Crystal, Symmetry, Case, Functional, Remark, Result, experiment
tetragonal IrNiSi, P42/mmc, -, GGA-PBEsol, -, "near-Fermi-level density of states (DOS, window half-width ≈ 0.2 eV) 0.426 states/eV per atom; polycrystalline shear modulus in the Voigt-Reuss-Hill approximation 80.31 GPa; aggregate Young's modulus Y (VRH) 216.1 GPa; elastic tensor component C11 322.4 GPa; elastic tensor component C12 213.6 GPa; elastic tensor component C13 156.9 GPa", -
L12 TaRh3, -, [110]–[001] shear strain: +2.25%, HSE, -, "near-Fermi-level density of states (DOS, window half-width ≈ 0.2 eV) 0.336 states/eV per atom; ⟨vF⟩ 6.980 10⁵ m/s; energy relative to the unstrained structure 4.808 meV per atom; stress in shear 4.758 GPa", -
NiCo2Ge2, P3m1, -, HSE03, -, calculated electronic band gap 0.00 eV, -
triclinic SnPbAuBr7, P1, -, GGA-PBEsol, -, mh* (harmonic average over directions) 0.963 m_0; polycrystalline shear modulus in the Voigt-Reuss-Hill approximation 7.94 GPa; aggregate Young's modulus Y (VRH) 20.15 GPa; Hill-averaged Poisson ratio 0.269; polycrystalline longitudinal sound velocity 2.082 km s⁻¹, -
trigonal Ta2Zr4C3, P3m1, -, vdW-DF3-opt1, -, calculated electronic band gap 0.00 eV, -
Heusler MnFe2Si, -, -, HLE17, -, calculated electronic band gap 0.00 eV, -
monoclinic La2Pb2S3OCl2, Pm, -, r²SCAN, -, formation energy -1.98 eV per atom, -
monoclinic Mn2FeCoHfZrSi4, P2, -, GGA-PBEsol, -, incompressibility 189 GPa, -
rhombohedral Ta2W3, R-3m, -, GGA-PBEsol, -, lowest zone-centre optic mode frequency (negative when imaginary) 158.2 cm^-1, -
orthorhombic GaAsO4, Cmmm, -, HISS, -, calculated electronic band gap 4.43 eV, -
tetragonal AgInTe2, I-42d, under an applied pressure of 1.5 GPa, HSE, -, lowest zone-centre optic mode frequency (negative when imaginary) 28.22 cm^-1, -
Cu2SO, Fmmm, -, GGA-PBEsol, -, formation energy -0.29 eV per atom, -
orthorhombic BaAl2O4, Ama2, -, SCAN+rVV10, -, atomic volume 14.7 Å³/atom, BaAl2O4 (P6322): volume = 14.82 Å³/atom (diffraction)
tetragonal SrWO4, -, "+1.6% strain along the [110] axis, no transverse cell relaxation", GGA-PBEsol, -, energy relative to the unstrained structure 1.462 meV per atom; uniaxial stress σ (positive in tension) 1.967 GPa, -
tetragonal Ti2PdAu3, P4mm, at the lattice parameters of Zr2PdAu3, r²SCAN, -, average nearest-neighbor distance 2.835 Å; average Ti-site bond length (10 nearest neighbors) 2.895 Å, -
AgAl7, Fm-3m, -, r²SCAN, -, electron-phonon resistivity at 300 K 7.1 micro-ohm cm, -
rhombohedral CdGaAsS, R3m, +2% (0001) biaxial strain, PET-OMAD-S+D3(BJ) (machine-learned potential), -, atomic volume 23.5 Å³/atom, -
monoclinic Pd2InF8, C2/m, +0.5% [010] uniaxial strain, r²SCAN, without LO-TO splitting, top zone-centre optical mode 597 cm^-1, -
PtGe2, Pnnm, +2% biaxial strain in the (001) plane, r²SCAN, -, distance from germanium to the furthest atom in its first coordination sphere 2.577 Å; out-of-plane strain normal to (001) -2.141 %, -
Ti2WGe2Si4, C222, -, GGA-PBEsol, -, formation energy -0.51 eV per atom, -
rhombohedral Ti3Cr2Si2C7, R3m, -, SevenNet-l3i5 (machine-learned potential), -, formation energy 0.00 eV per atom, -
orthorhombic CsK2Br3, Immm, under an applied pressure of 2 GPa, r²SCAN, -, atomic volume 36.4 Å³/atom, -
CdZn3Te4, Pm, -, r²SCAN, -, average Cd-site bond length (4 nearest neighbors) 2.802 Å, -
Cs2FeCdC6N6, Fm-3m, -, HSE, -, calculated electronic band gap 5.68 eV, -
MgNbOsGa, F-43m, -, PBEsol+DMFT, -, largest lasting magnetic moment of any d shell in the paramagnetic regime 0.000 μ_B; max. d-shell μ_inst 1.694 μ_B, -
tetragonal NaAgCdGeSe4, I-4, "+1% strain along the [100] axis, no transverse cell relaxation", GLLB-SC, -, calculated minimum vertical band gap 1.913 eV, -
tetragonal Ba2SrCaCu, P4/mmm, -, r²SCAN, -, formation energy 0.03 eV per atom, -
MgTiPt2, P4/mmm, -, r²SCAN+SOC, -, "near-Fermi-level density of states (DOS, window half-width ≈ 0.2 eV) 0.392 states/eV per atom; maximum site-projected spin moment 0.504 μ_B; maximum absolute site-resolved orbital moment m_orb 0.011 μ_B", -
Ti2PtPdCu2Al2, P-4m2, -, GGA-PBEsol, -, "lowest zone-centre optic mode frequency (negative when imaginary) 47.95 cm^-1; basal-plane ρe-ph at 300 K 84.52 micro-ohm cm; ρc (phonon-limited, 300 K) 96.14 micro-ohm cm; electron-phonon mass enhancement parameter λ 0.453; electronic mean free path ℓ at 300 K 2.873 nm", -
Ta2TiCN2, Ama2, -, SevenNet-l3i5 (machine-learned potential), -, polycrystalline shear modulus in the Voigt-Reuss-Hill approximation 107.0 GPa; aggregate Young's modulus Y (VRH) 281.7 GPa; Hill-averaged Poisson ratio 0.317; polycrystalline longitudinal sound velocity 6.041 km s⁻¹; polycrystalline transverse sound velocity 3.127 km s⁻¹; Debye temperature from elastic constants 463.3 K, -
tetragonal Cu2CdSnTe4, I-42m, +2.25% [100] uniaxial strain, PET-MAD-S 1.6 (machine-learned potential), -, energy relative to the unstrained structure 1.426 meV per atom; uniaxial stress σ (positive in tension) 0.694 GPa, -
NbPtS3Se, Pm, -, LDA, -, calculated electronic band gap 0.00 eV, -